Simulation summary

Cd4 S5 Te2 Zn3 in #160, under an applied pressure of 1.5 GPa
functional: HSE06
mean atomic volume: 25 A^3/atom

fluorite calcium difluoride, biaxial ε_∥ = +2%, (110) plane
functional: N12
mean atomic volume: 13 A^3/atom
lab value: unstrained CaF2 (Fm-3m): volume = 13.59 Å³/atom (diffraction)

Ag2 Ga2 Mg1 Sr1 in #164
functional: r2SCAN
mean atomic volume: 22 A^3/atom

Bi2 Br1 O4 Tm1 in #123, biaxial ε_∥ = +1.5%, (001) plane
functional: MACE-MPA-0 (machine-learned potential)
mean atomic volume: 18 A^3/atom
lab value: unstrained Bi2 Br1 O4 Tm1 (P4/mmm): volume = 16.95 Å³/atom (diffraction)

cubic tantalum monocarbide, biaxial ε_∥ = -1.6%, (110) plane
functional: N12
mean atomic volume: 10 A^3/atom
lab value: unstrained TaC (Fm-3m): volume = 11.04 Å³/atom (diffraction)

Se2 Te1 in #166
functional: rev-vdW-DF2
mean atomic volume: 28 A^3/atom

Sc2H2O2SeS in Pm
functional: r2SCAN
mean atomic volume: 15 A^3/atom

TiAl2 in Cmmm
functional: r2SCAN
mean atomic volume: 16 A^3/atom
lab value: volume = 16.09 Å³/atom (diffraction)